First-principles data

## Pb₂Bi₂HgSe₅ (space group R-3m)
r2SCAN results
magnetic moment per atom: 0.00 μB per atom

## Ti3O4 (space group I4/mmm), wavelength: 633, thickness: 10
r²SCAN, for the best-conducting or the mean polarisation results
E_pl of the lowest plasmon mode (best-conducting or average polarization): 3.34 eV

## MoS2 (space group C2/m)
r²SCAN+rVV10 results
atomic volume: 18.1 A^3/atom
experimental value: MoS2 (R3m): volume 17.68 Å³/atom (diffraction)

## Cu₃TaPdTe₄ (space group Cm)
HSE06 results
calculated bandgap: 0.08 eV

## K₂NiP₂ (space group Cmcm)
r2SCAN results
calculated direct band gap: 0.78 eV

## In₂(CN₂)₃ (space group R-3c)
HSE06 results
calculated bandgap: 3.37 eV

## RbLi2Sb (space group Pmmn), gap: own, wavelength: 589, thickness: 500
r2SCAN results
calculated energy of the absorption threshold above the fundamental gap: 0.54 eV
calculated Kane parameter E_p for the transition across the lowest direct bandgap: 0.62 eV
variation of the optical absorption onset with polarisation: 0.36 eV
optical absorption coefficient α at 589 nm: 2.65 per μm
maximum theoretical power conversion efficiency (PCE) of a solar absorber layer 500 nm thick: 20.5 %

## Rb₂ZnTiO₄ (space group Cmc2₁)
r2SCAN results
formation energy with respect to competing phases: 26 meV atom⁻¹